Simulation summary

AsCuIn2S2 in I-4m2 | PBEsol0 (remark: doubtful) | calculated widest gap in the density of states around EF 1.282 eV | calculated energy gap between occupied and unoccupied states 1.282 eV
Cd4S3Te3Zn2 in P3m1, Hg_Cd (site 2 of 4), 1 in 12 | HSE06 hybrid DFT | calculated widest gap in the density of states around EF 0.893 eV | calculated energy gap between occupied and unoccupied states 0.893 eV
CdMgSe4Zn2 in P3m1, Bi_Zn (site 1 of 2), 1 in 8 | r2SCAN+D4 (remark: doubtful: the moment doesn't fit the electron count, so bands are partly filled on this k-mesh) | calculated widest gap in the density of states around EF 0.833 eV | calculated energy gap between occupied and unoccupied states 0.000 eV
K2SrThS4 in P2/m, neutral K vacancy (site 1 of 2), 48-atom cell | HSE06 hybrid DFT | calculated widest gap in the density of states around EF 3.182 eV | cell spin magnetic moment 1 μB | largest single-site spin moment (m_max) 0.083 μB
Mg5O8Zn3 in R-3m | r2SCAN meta-GGA | calculated widest gap in the density of states around EF 2.693 eV | calculated energy gap between occupied and unoccupied states 2.693 eV
SiO2 in Ibam | r2SCAN meta-GGA | calculated widest gap in the density of states around EF 6.440 eV | calculated energy gap between occupied and unoccupied states 6.440 eV; vs measured: SiO2 (amorphous, fused silica): band gap 9.0 eV (298 K)
zinc-blende InP | HISS | calculated widest gap in the density of states around EF 1.877 eV | calculated energy gap between occupied and unoccupied states 1.877 eV; vs measured: band gap 1.35 eV (300 K)
2H-Se2W | DD-RSH-CAM | calculated widest gap in the density of states around EF 1.493 eV | calculated energy gap between occupied and unoccupied states 1.493 eV; vs measured: band gap 1.2 eV (2H)
Ac2MgNiO6 in Fm-3m, S_O, 1 in 24 | HLE17 | calculated widest gap in the density of states around EF 0.510 eV | calculated energy gap between occupied and unoccupied states 0.510 eV
Ge5S3Sn3Te5 in Pm | HSE06 hybrid DFT | calculated widest gap in the density of states around EF 0.564 eV | calculated energy gap between occupied and unoccupied states 0.564 eV
LiMgFeO3 in C2 | GW (G0W0 from r2SCAN) | calculated widest gap in the density of states around EF 3.433 eV | calculated energy gap between occupied and unoccupied states 3.433 eV
Ba2WO5 in Pnma, Rb substituting for Ba (site 1 of 2), 1 in 8 | HSE06 hybrid DFT | calculated widest gap in the density of states around EF 3.237 eV | calculated energy gap between occupied and unoccupied states 0.464 eV | cell spin magnetic moment 1 μB | largest single-site spin moment (m_max) 0.283 μB; vs measured: undoped Ba2WO5 (Pnma): band gap 3.9 eV (powder, UV-vis diffuse reflectance)
Al3PSb2 in Pm, Sn_Sb (site 4 of 4), 1 in 16 | HSE06 hybrid DFT | calculated widest gap in the density of states around EF 0.952 eV | calculated energy gap between occupied and unoccupied states 0.000 eV
Ca2H6LiTc in Fm-3m | r2SCAN meta-GGA | calculated widest gap in the density of states around EF 2.378 eV | calculated energy gap between occupied and unoccupied states 2.378 eV
Y3Sc5N8 in C2/m, neutral Sc interstitial, 32-atom cell | HSE06 hybrid DFT | calculated widest gap in the density of states around EF 1.263 eV | calculated energy gap between occupied and unoccupied states 0.000 eV
Cs3NbO8 in I-42m, Vac_O[0] (site 1 of 2), 24-atom cell | r2SCAN meta-GGA | calculated widest gap in the density of states around EF 3.255 eV | calculated energy gap between occupied and unoccupied states 3.255 eV
Pb5Se6Sn in P-3m1 | r2SCAN meta-GGA | calculated widest gap in the density of states around EF 0.457 eV | calculated energy gap between occupied and unoccupied states 0.457 eV
Se6TeZn7 in Imm2 | HSE06 hybrid DFT | calculated widest gap in the density of states around EF 1.984 eV | calculated energy gap between occupied and unoccupied states 1.984 eV
Al6As3In2P5 in P3m1, As_Al[0] (site 4 of 6), 64-atom cell | DD-RSH-CAM | calculated widest gap in the density of states around EF 0.559 eV | calculated energy gap between occupied and unoccupied states 0.559 eV
InSSb in C2/m, O_S, 1 in 12 | r2SCAN+D3(BJ)-ATM | calculated widest gap in the density of states around EF 1.119 eV | calculated energy gap between occupied and unoccupied states 1.119 eV
Se5TeZn6 in Cm | DFT-LDA | calculated widest gap in the density of states around EF 0.739 eV | calculated energy gap between occupied and unoccupied states 0.739 eV
CaCdI4 in C2/m, neutral O interstitial, 36-atom cell | r2SCANh | calculated widest gap in the density of states around EF 3.058 eV | calculated energy gap between occupied and unoccupied states 3.058 eV
F2K3NaO6P2 in P-3m1 | DSH | calculated widest gap in the density of states around EF 9.617 eV | calculated energy gap between occupied and unoccupied states 9.617 eV
AsGaS3Se in P1 | ωB97X | calculated widest gap in the density of states around EF 7.666 eV | calculated energy gap between occupied and unoccupied states 7.666 eV